Computed values

1. Ag4AlInSc6 in I4/mmm, No. 139, on the lattice of Sc6Cu4AlIn: PET-OMat-S (machine-learned potential) (remark: without LO-TO splitting) highest optical phonon frequency at Γ 319 1/cm
2. Mo2NbTa3W2 in Pmm2, No. 25: DFT-PBEsol compression modulus 251 GPa
3. P2STe2 in R-3m, No. 166: vdW-DF-C09 hole eff. mass (directional harmonic avg.) 0.189 m_0
4. AlHgSbTe in R3m, No. 160: DFT-r2SCAN atomic volume 32.2 Å³ per atom
5. Heusler YCu2In in Fm-3m: WC density of states within about 0.2 eV of the Fermi energy 0.356 states/eV per atom, mean Fermi speed 6.730 10⁵ m/s
6. CN2NbTa2 in Pm, No. 6, +1.5% shear strain between [100] and [010]: PET-OMat-S (machine-learned potential) strain energy per atom 1.240 meV per atom, shear stress τ 2.254 GPa
7. Cu2GaIr in P4/mmm, No. 123: DFT-HSE06 atomic volume 13.0 Å³ per atom
8. CdO2Sn in I-42d, No. 122: DFT (LDA) (remark: doubtful: it includes the strain energy of another functional's geometry) ΔHf -1.19 eV atom⁻¹
9. CoPt3 in Pm-3m: DFT-HSE06 magnetization M 0.74 μ_B/atom [measured: saturation moment per atom = 0.61 μB]
10. GeMoO2 in R-3m, No. 166: rMS-RPBEl (remark: doubtful: it includes the strain energy of another functional's geometry) ΔHf -1.04 eV atom⁻¹
11. Ge3S2Se4 in P-3m1, No. 164: r2SCAN+rVV10 density ρ 5.034 g/cm^3, average distance from each atom to its closest neighbor 2.507 Å, length of lattice vector a 3.534 Å, average nearest-neighbor distance at the 6-coordinate Ge site 2.507 Å
12. AlNbO4 in F-43m, No. 216: DFT-r2SCAN computed band-gap energy 5.47 eV
13. C3MoSi2 in Imm2, No. 44: LAK computed band-gap energy 0.00 eV
14. Se2Te in C2, No. 5, +0.8% uniaxial strain along [010]: rVV10 (remark: doubtful: it relaxed to a cell whose proportions differ from the given one's by over 8%) atomic volume 29.4 Å³ per atom
15. N3TaV5 in Cm, No. 8: PBEsol+DMFT largest long-lived d-shell local moment in the paramagnetic state 0.167 Bohr magnetons, largest instantaneous d-shell moment m_inst 1.820 Bohr magnetons, mass enhancement m*/m 1.286
16. Al3Ni2Ta in Cmmm, No. 65, on the lattice of Ti2TaAl3: HISS density of states within about 0.2 eV of the Fermi energy 0.396 states/eV per atom